{"compound": "ReRu2B3", "space_group": "I41md, tetragonal", "method": "r2SCAN", "compression modulus [GPa]": 336}
{"compound": "YRuSi", "space_group": "Pnma, orthorhombic", "method": "r2SCAN", "compression modulus [GPa]": 138}
{"compound": "W2IrB6", "space_group": "R-3m, rhombohedral", "method": "r2SCAN", "compression modulus [GPa]": 317}
{"compound": "L12 scandium trialuminide", "method": "r2SCAN", "compression modulus [GPa]": 94, "observed": "bulk modulus 91.5 GPa (L12 ordered cubic, 298 K)"}
{"compound": "half-Heusler LiBeBi", "method": "r2SCAN", "compression modulus [GPa]": 46}
{"compound": "ScU3O6(OH)6", "space_group": "R-3", "method": "r2SCAN+U", "compression modulus [GPa]": 58}
{"compound": "Ta2CoC", "space_group": "P63/mmc", "system": "no spin", "method": "r2SCAN", "compression modulus [GPa]": 250}
{"compound": "NaLiSiO3", "space_group": "Cc", "method": "r2SCAN", "compression modulus [GPa]": 74}
{"compound": "GdGa3", "space_group": "Pm-3m", "method": "r2SCAN", "compression modulus [GPa]": 72}
{"compound": "LaIrSe3", "space_group": "Pnma, orthorhombic", "method": "r2SCAN", "compression modulus [GPa]": 83}
{"compound": "antifluorite diberyllium boride", "space_group": "Fm-3m, cubic", "method": "PBE", "compression modulus [GPa]": 147, "observed": "bulk modulus 126 GPa (ceramic, ultrasonic velocity)"}
{"compound": "2H-LiTaSe2", "method": "r2SCAN", "compression modulus [GPa]": 75}
{"compound": "RhPtCu2Zn4", "space_group": "I4/mmm, tetragonal", "method": "r2SCAN", "compression modulus [GPa]": 159}
{"compound": "Ni2AuIn4Ga", "space_group": "R-3m, rhombohedral", "method": "r2SCAN", "compression modulus [GPa]": 100}
{"compound": "AgBaF4", "space_group": "I4/mcm, tetragonal", "method": "r2SCAN", "compression modulus [GPa]": 56}
{"compound": "orthorhombic germanium selenide", "method": "r2SCAN+rVV10", "compression modulus [GPa]": 29, "observed": "bulk modulus 37.9 GPa"}
{"compound": "TaV4SnC3", "space_group": "Pmn21, orthorhombic", "method": "PBE", "compression modulus [GPa]": 197}
{"compound": "U2Os2C", "space_group": "P4/mmm", "system": "no spin", "method": "r2SCAN", "compression modulus [GPa]": 223}
{"compound": "ReB2-type WB2", "space_group": "P63/mmc", "method": "PBE", "compression modulus [GPa]": 311}
{"compound": "BeAlB", "space_group": "P-62m, hexagonal", "method": "PBE", "compression modulus [GPa]": 148}
{"compound": "RbU2O6", "space_group": "Cmcm, orthorhombic", "method": "r2SCAN", "compression modulus [GPa]": 93}
{"compound": "CaCuP", "space_group": "P63/mmc, hexagonal", "method": "r2SCAN+rVV10", "compression modulus [GPa]": 83}
{"compound": "Re6BC2", "space_group": "P63/mmc, hexagonal", "method": "r2SCAN", "compression modulus [GPa]": 408}
{"compound": "monoclinic TiO", "space_group": "C2/m", "system": "no spin", "method": "r2SCAN+U", "compression modulus [GPa]": 209}